CdZnSb2 in P2_12_12_1; r2SCAN+rVV10; volume: 26.5 Å³ per atom
ZnGa2GeN4 in Pmn2_1, temperature: 300; HSE06; lattice thermal conductivity in its best direction at 300 K by the Boltzmann equation in HSE06: 95.47 W/(m K); mean lattice thermal conductivity with one isotope of each element at 300 K by the Boltzmann equation in HSE06: 101.21 W/(m K); share of the heat-carrying phonons' scattering that is by four-phonon collisions at 300 K by the Boltzmann equation in HSE06: 3.5 %; free path beyond which half of the heat is carried at 300 K by the Boltzmann equation in HSE06: 595.5 nm; lattice thermal conductivity along a at 300 K by the Boltzmann equation in HSE06: 90.14 W/(m K); lattice thermal conductivity along b at 300 K by the Boltzmann equation in HSE06: 92.51 W/(m K)
Cu4TiSe4 in R3m, temperature: 300; r²SCAN; lattice thermal conductivity along c at 300 K by the Boltzmann equation in r2SCAN: 1.60 W/(m K)
NaBaBr3 in Cmcm; r²SCAN; electronic permittivity by r2SCAN: 3.09
strontium scandate (130) in Cmcm; r²SCAN; ionization energy: 4.66 eV
Ta4C3 in P6_3/mmc; PBEsol; bulk modulus: 299 GPa
MgSi11C11 in P3m1; PBEsol; calculated band gap: 0.93 eV
BiInS2 in P6_3/mcm; r2SCAN+rVV10; calculated band gap: 0.00 eV
SrZn2O3 in Imm2; r²SCAN; volume: 13.2 Å³ per atom
FeIn2SnO6 in R3; r²SCAN (remark: the magnetic order is undecided); magnetic moment: 0.00 μB per atom
Sr2GaSbO6 in R-3; HSE06; calculated band gap: 3.33 eV; vs measured: Sr2GaSbO6 (B-site ordered tetragonal double perovskite, I4/m): band gap = 3.83 eV (powder, 300 K, diffuse reflectance)
zinc metatitanate in R-3c; r2SCAN+rVV10; calculated band gap: 2.80 eV; vs measured: ZnTiO3 (R-3): band gap = 3.1 eV
alpha-AgSbS2 in C2/c; r2SCAN+rVV10; magnetic moment: 0.00 μB per atom
Sc8O7 in Fm-3m; r²SCAN; density: 4.43 g/cm³; energy above competing phases: 78 meV/atom; cohesive energy: 6.40 eV/atom; states at Fermi level: 0.68 per eV per atom
Be4B6O12Se in I-43m; r²SCAN; density: 3.30 g/cm³; energy above competing phases: -44 meV/atom; cohesive energy: 6.47 eV/atom
LuZnHfN3 in R3m; HSE06; calculated band gap: 2.41 eV